MgAs4 (#14) | HSE06 hybrid DFT | cell volume per atom 23.3 Å³/atom [experiment: MgAs4 (P41212): volume = 22.91 Å³/atom (diffraction)]